Sc2MgAl5 intermetallic in Amm2 was studied in r²SCAN, where its reflectance (450 nm) equals 58 %, its reflectance (550 nm) equals 60 %, its reflectance (633 nm) equals 60 % and its reflectance (650 nm) equals 60 %.

Within r²SCAN, Y2GaSn intermetallic in P21/m is found to have a colour CIELAB (L*) of 71, a colour CIELAB (a*) of -1, a colour CIELAB (b*) of 2 and a colour CIELAB (C*) of 2.

Within r²SCAN+rVV10, manganese niobium sulfide (MnNb2S6) in C2/m is found to have an electron effective mass of 0.25 m_e.

Within r²SCAN, CePtSn intermetallic in Pnma is found to have a states at the Fermi level per eV per atom of its element (Ce 5d) of 0.58, a states at the Fermi level per eV per atom of its element (Ce 4f) of 0.88, a states at the Fermi level per eV per atom of its element (Pt 5d) of 0.21, a states at the Fermi level per eV per atom of its element (Sn 5s) of 0.025 and a states at the Fermi level per eV per atom of its element (Sn 5p) of 0.51.

VRhAl2 in P4/mmm was studied in r²SCAN, where its interband ε2 (3 eV) equals 13 and its interband ε2 (5 eV) equals 6.3.

Within r²SCAN+rVV10, GdHICl in P63mc is found to have a volume of 23.5 Å³/atom.

Within r²SCAN, V12Ge3As in Pmmm is found to have a colour CIELAB (L*) of 82, a colour CIELAB (a*) of 1, a colour CIELAB (b*) of 1 and a colour CIELAB (C*) of 1.

Within r²SCAN+SOC, CsKIrF6 in P312 is found to have a magnetic anisotropy constant of -5.99 MJ/m³, a magnetic anisotropy energy of -7.5 meV per magnetic atom and a spin magnetisation of 0.06 T.

strontium palladium arsenide (SrPdAs) in P-6m2 was studied in r²SCAN, where its mean Bader charge (Sr) equals 1.44 e, its mean Bader charge (Pd) equals -0.61 e and its mean Bader charge (As) equals -0.83 e.

Within r²SCAN, Ba2MgZn4Al3 in P-4m2 is found to have a magnetisation of 0.024 T and a spin polarisation at Fermi level of 5 %.

In experiments on Y2O3 (Ia-3), the longitudinal speed of sound is 6.88 km/s (at room temperature, by a pulse-echo method, on a polycrystal) and the transverse speed of sound is 3.712 km/s (polycrystal, 99.7% dense, ultrasonic). In experiments on Y2O3 (cubic, Ia-3), the Debye temperature is 487.1 K (polycrystal, 298 K, from elastic constants, resonance). Within r²SCAN, A-type Y2O3 is found to have a bulk over shear modulus of 2.91, a longitudinal sound speed of 6.32 km/s, a transverse sound speed of 3.07 km/s, a mean sound speed of 3.44 km/s, a Debye temperature of 430 K and a minimum lattice thermal conductivity of 1.2 W/(m K).

Within r²SCAN, Fe4Pt5Ag in P4/mmm is found to have a states at Fermi level with spin-orbit coupling of 0.62 per eV per atom.

potassium yttrium scandium sulfide (K3YSc2S6) in C2/m was studied in r²SCAN, where its calculated band gap equals 2.31 eV.

Within r²SCAN, Np-237 Mossbauer data on thallium cerium neptunium oxide (Tl2CeNpO6) in Fm-3m is found to have an isomer shift against NpAl2 (Np) of -61 mm/s and a quadrupole coupling (Np) of 0.00 mm/s.

Ca6CuIn5 in Cmmm was studied in r²SCAN, where its interband ε2 (0.5 eV) equals 41, its interband ε2 (0.75 eV) equals 19, its interband ε2 (1 eV) equals 13, its interband ε2 (1.25 eV) equals 13, its interband ε2 (1.5 eV) equals 13 and its interband ε2 (2 eV) equals 11.

barium vanadium nitride (BaVN3) in Cmcm was studied in r²SCAN, where its electrons per atom (filled shells, Ba 5p) equals 5.9, its band centre from the Fermi level (filled shells, Ba 5p) equals -13.53 eV, its electrons per atom (filled shells, V 3d) equals 3.4, its band centre from the Fermi level (filled shells, V 3d) equals -3.87 eV, its electrons per atom (filled shells, N 2p) equals 3.9 and its band centre from the Fermi level (filled shells, N 2p) equals -4.71 eV.

CoMn2Te4 in C2/m was studied in r²SCAN, where its states at the Fermi level equals 0.37 per eV per atom.

potassium strontium arsenide (KSrAs) in Pnma was studied in r²SCAN+SOC, where its valence spin splitting equals 0.00 meV, its valence spin splitting coefficient α equals 0.00 eV Å, its conduction spin splitting equals 0.00 meV and its conduction spin splitting coefficient α equals 0.00 eV Å.

Within HSE06, LaGeO3Cl in C2/m is found to have a calculated band gap of 5.78 eV.

strontium silver fluoride (SrAg2F6) in P21/m was studied in r²SCAN, where its nearest neighbours (Ag–F) equals 2.05 Å and its nearest neighbours (Sr–F) equals 2.39 Å.

Within r²SCAN+rVV10, cobalt iron selenide (CoFeSe2) in P-4m2 is found to have a distance to the next valence band of its spin of 0.20 eV.

La4ScIn3 intermetallic in I4/mmm was studied in r²SCAN, where its calculated band gap equals 0.00 eV.

Fr2LiAlP2 in Ibam was studied in r²SCAN+rVV10, where its electron effective mass equals 0.27 m_e.

Within r²SCAN, nickel aluminum silicide (NiAlSi) in Pnma is found to have an interband ε2 (3 eV) of 21 and an interband ε2 (5 eV) of 9.6.